Calculated properties

## NaAlSi (P4/nmm, #129), +0.75% strain applied along the [001] axis
LDA results
density of states within about 0.2 eV of the Fermi level: 0.147 states/eV per atom
energy relative to the unstrained cell: 0.261 meV/atom
uniaxial stress, positive in tension: 0.475 GPa

## Mg2SnSiN4 (C2), +3.6% biaxial strain in the (001) plane, other dimensions held
r2SCAN results
mean distance to the nearest neighbour: 1.928 Å
shortest distance from Mg to its first shell of neighbours: 2.120 Å
longest distance from Mg to its first shell of neighbours: 2.209 Å

## In2GaAlS6 (P-6m2, #187)
PBE results
mean electron effective mass: 0.09 electron masses

## Ca2TiPbO6 (Amm2, #38)
r2SCAN results
formation energy: -2.56 eV per atom

## ordered Hf0.75Ti0.25Si (Cmmm, #65)
PBEsol results
density of states within about 0.2 eV of the Fermi level: 0.275 states/eV per atom

## trigonal BaSi2, biaxially strained by -1.5% in the (0001) plane
r2SCAN results
density of states within about 0.2 eV of the Fermi level: 0.265 states/eV per atom
mean Fermi velocity: 5.787 10⁵ m/s
energy relative to the unstrained cell: 5.200 meV/atom
mean in-plane stress, positive in tension: -2.235 GPa

## Rh2O3 (R-3c, #167), biaxially strained by +1.5% in the (10-10) plane
PBEsol results
remark: doubtful
energy relative to the unstrained cell: 4.377 meV/atom

## Nb2Se2STe, 2D form, uniaxial strain ε_yy = +1%, y in-plane and ⊥ shortest lattice vector
PBEsol results
density of states within about 0.2 eV of the Fermi level: 0.859 states/eV per atom
energy relative to the unstrained cell: 0.774 meV/atom
uniaxial stress, positive in tension: 0.836 N/m

## SnGeSeTe, 2D form, ε = +3% along the shortest lattice translation, zero transverse strain
HSE06@PBE results
remark: doubtful
electron affinity: 3.90 eV

## AlBi2FeO6 (R3, #146)
PET-OMat-S (machine-learned potential) results
remark: without LO-TO splitting
highest zone-center phonon frequency: 666 cm⁻¹

## Ba2RuCoO6 (P3m1, #156)
PBE+U results
largest spin moment on one atom: 2.870 μB

## TaNbSe5 (Cm, #8), +1.5% strain applied along the [001] axis
MACE-MPA-0 (machine-learned potential) results
volume: 34.4 Å³ per atom

## InGa4AlSb6 (P3m1)
PBEsol results
formation energy: -0.08 eV per atom

## BrF3 (Cmc21, #36), ε = +3% along [001], all other strain components zero
PBEsol+D3 results
mean electron effective mass: 1.69 electron masses

## PdNiSi2 (Pmn21, #31), -1.5% strain applied along the [010] axis
PBE results
volume: 13.6 Å³ per atom

## MnS (R-3m, #166), biaxially strained by -2.4% in the (0001) plane
SevenNet-0 (machine-learned potential) results
volume: 16.3 Å³ per atom
experiment: unstrained MnS (F-43m): volume = 21.95 Å³/atom (diffraction)

## Cd3Mg3SSe5 (P3m1, #156)
revPBE results
calculated smallest direct gap: 1.217 eV

## TiO2 (P3221, #154)
PBE results
volume: 20.2 Å³ per atom
experiment: TiO2 (P42/mnm): volume = 10.39 Å³/atom (diffraction)

## CoPtGeSi (Pmn21, #31)
SevenNet-0 (machine-learned potential) results
volume: 14.2 Å³ per atom

## RuCu3 (R-3m, #166)
RPBE results
remark: doubtful: it includes the strain energy of another functional's geometry
formation energy: 0.16 eV per atom

## NaAgO (I4/mmm), started as I-4m2
LAK results
energy relative to the I4/mmm structure: 0.00 meV/atom

## SnPt2Sb2Te6 (R3m, #160), (0001) biaxial strain, ε_∥ = -3%, ε_⊥ = 0
r²SCAN+rVV10 results
density of states within about 0.4 eV of the Fermi level: 0.430 states/eV per atom

## NiGa4 (I4/mmm, #139)
PBEsol results
density of states within about 0.2 eV of the Fermi level: 0.416 states/eV per atom

## LiGaV2O7 (C2, #5)
PBE+U results
formation energy: -2.35 eV per atom

## InS (P63/mmc, #194)
PBE+D3(BJ) results
density: 4.628 g/cm³
mean distance to the nearest neighbour: 2.533 Å
lattice constant a: 3.878 Å
lattice constant c: 16.18 Å
mean distance from the S site to its 3 nearest neighbours: 2.533 Å
experiment: InS (Pnnm): density = 5.18 g/cm³

## ordered FeGe0.25Si0.75 (R3, #146)
revTPSS results
calculated band gap: 0.20 eV

## InSbTe3 (Cc)
PBE results
calculated band gap: 0.71 eV

## HfZrSiGeO8 (I-4m2, #119), ε = +3% along [110], all other strain components zero
HSE06@PBE results
calculated band gap: 6.44 eV

## La2YLuO6 (Pm, #6), -2.4% strain applied along the [010] axis
SevenNet-0 (machine-learned potential) results
volume: 15.1 Å³ per atom

## W6CoCu (Pm-3, #200)
EAM (force field) results
lowest optical phonon at the zone centre (negative if imaginary): 111.4 cm⁻¹

## zinc-blende SnC (F-43m, #216)
HSE06@PBE results
calculated band gap: 1.33 eV

## rock-salt InP (Fm-3m, #225)
r2SCAN results
volume: 20.7 Å³ per atom
experiment: InP (F-43m): volume = 25.41 Å³/atom (diffraction)